{"compound": "AgSnTeSe4", "space_group": "#74", "method": "r2SCAN+rVV10", "field gradient Vzz (Ag) [×10²¹ V/m²]": 3.31, "field gradient's asymmetry (Ag)": 0.82, "field gradient Vzz (Sn) [×10²¹ V/m²]": -2.10, "field gradient's asymmetry (Sn)": 0.72, "field gradient Vzz (Te) [×10²¹ V/m²]": -24.2, "field gradient's asymmetry (Te)": 0.36}
{"compound": "Ta2Nb3W", "space_group": "#65", "method": "DFT-r2SCAN", "interband ε2 (3 eV)": 20, "interband ε2 (5 eV)": 23}
{"compound": "Li5RuO6", "space_group": "#12", "method": "DFT-HSE06", "calculated least direct gap [eV]": 1.05}
{"compound": "TlAgTcBr6", "space_group": "#149", "method": "r2SCAN+rVV10 shifted to the HSE06 gap", "refractive index at 589 nm (across c)": 2.68, "refractive index at 589 nm (along c)": 2.58}
{"compound": "Ag2NiMn2S6", "space_group": "#12", "method": "DFT-r2SCAN", "mean Bader charge (Ag) [e]": 0.40, "mean Bader charge (Ni) [e]": 0.86, "mean Bader charge (Mn) [e]": 1.35, "mean Bader charge (S) [e]": -0.73}
{"compound": "Ca4Bi2O9", "space_group": "P-3c1", "method": "r2SCAN shifted to the HSE06 gap", "refractive index at 589 nm (across c)": 2.09, "refractive index at 589 nm (along c)": 2.03}
{"compound": "AlSn4Sb5", "space_group": "#160", "method": "r2SCAN+rVV10", "nearest neighbours (Al–Sb) [Å]": 2.62, "nearest neighbours (Sn–Sb) [Å]": 2.81}
{"compound": "La2Ni9Zn", "space_group": "#65", "method": "DFT-r2SCAN", "quadrupole coupling size (Zn) [MHz]": 21.3, "highest NQR line (Zn) [MHz]": 5.81}
{"compound": "Ba2PrInSe5", "space_group": "#36", "method": "r2SCAN+rVV10", "electron density of states mass [m_e]": 0.27, "effective density of conduction states at 300 K [per cm³]": 3.5e+18, "distance to the next conduction band [eV]": 0.49, "hole mass [m_e]": 0.89, "hole density of states mass [m_e]": 1.2, "effective density of valence states at 300 K [per cm³]": 3.2e+19}
{"compound": "hafnium(IV) selenide", "space_group": "#166", "method": "DFT-HSE06", "calculated band gap [eV]": 1.03, "lab value": "HfSe2 (CdI2-type layered hexagonal, P-3m1): band gap 1.22 eV (single crystal, 300 K, optical absorption)"}
{"compound": "Ho3Ag3Ga8", "space_group": "#71", "method": "DFT-r2SCAN", "mean interband ε2 from 800 to 2500 nm": 39}
{"compound": "ZrZn7", "space_group": "#123", "method": "DFT-r2SCAN", "interband ε2 (3 eV)": 21, "interband ε2 (5 eV)": 8.1}